CoP2O6 (C2/c) by r2SCAN => mean atomic volume 11.8 Å3/atom [observed: volume 11.84 Å³/atom (diffraction)]
orthorhombic ScOsSi (Pnma), spin polarisation off by r2SCAN => mean atomic volume 16.1 Å3/atom
CaSn2P2 (P63/mmc) by r²SCAN+rVV10 => mean atomic volume 28.7 Å3/atom
Ba3MgTa2O9 (P-3m1) by r²SCANh => mean atomic volume 13.6 Å3/atom [observed: volume 13.65 Å³/atom (diffraction)]
tetragonal ordered Mg0.5Hg0.5GeP2 (I-4) by r2SCAN => mean atomic volume 22.2 Å3/atom
orthorhombic HfNb2P (Cmcm) by r2SCAN => mean atomic volume 17.4 Å3/atom
Cu7Zn9 (Pm-3m) by r2SCAN => mean atomic volume 12.6 Å3/atom
Hf4Zn2O (C2/m) by r2SCAN => mean atomic volume 16.7 Å3/atom
Zn2SiO4 (R-3) by HSE06 => mean atomic volume 12.5 Å3/atom [observed: volume 12.52 Å³/atom (diffraction)]
Sb2OSeS (C2/m) by HSE06+D3 => mean atomic volume 21.2 Å3/atom
monoclinic BiGa2Al(BO3)4 (C2) by r2SCAN => mean atomic volume 9.6 Å3/atom
orthorhombic ZrMoO5 (Pnma) by r²SCANh => mean atomic volume 15.6 Å3/atom